Computed values

1. Ca₃CuOsO₆ (R-3c): r2SCAN+U rigidity modulus 50 GPa, Young's modulus E 131 GPa
2. Ba₈Mn₈O₂₁ (C2): r²SCAN rigidity modulus 72 GPa, Young's modulus E 178 GPa
3. LiSbF6 (R-3): r2SCAN+rVV10 rigidity modulus 24 GPa, Young's modulus E 56 GPa
4. TaPt (Pmma): r²SCAN rigidity modulus 113 GPa, Young's modulus E 297 GPa
5. LiSi₃N₄ (Cmc2₁): r²SCAN rigidity modulus 119 GPa, Young's modulus E 288 GPa
6. FeInO₃ (Pna2₁): r²SCAN rigidity modulus 43 GPa, Young's modulus E 117 GPa
7. Ca₂SnS₄ (Pmn2₁): r2SCAN+rVV10 rigidity modulus 21 GPa, Young's modulus E 54 GPa
8. PtGeTe (Pca2₁): r2SCAN+rVV10 rigidity modulus 74 GPa, Young's modulus E 186 GPa
9. Sc₆Ga₂O (Fm-3m): PBEsol rigidity modulus 50 GPa, Young's modulus E 126 GPa
10. Cr₃NiGe₄ (R3): r²SCAN rigidity modulus 70 GPa, Young's modulus E 167 GPa
11. B1 titanium(IV) carbide: r²SCAN rigidity modulus 193 GPa, Young's modulus E 466 GPa [experiment: shear modulus = 182 GPa (isotropic average of measured elastic constants), Young's modulus = 470 GPa (fcc)]
12. Sr₂NiIrO₆ (P2₁/c): r2SCAN+U rigidity modulus 62 GPa, Young's modulus E 163 GPa